Within revPBE+D3, CrF2 in P21/c (remark: D3 may have made this false) is found to have an a-axis lattice constant of 3.678 angstrom, a lattice parameter b of 4.644 angstrom, a lattice constant c of 5.528 angstrom and a β of 121.80 °. Measurements on it find a = 3.513, b = 4.713, c = 5.565 Å (293 K, powder XRD, on the paper's own axes).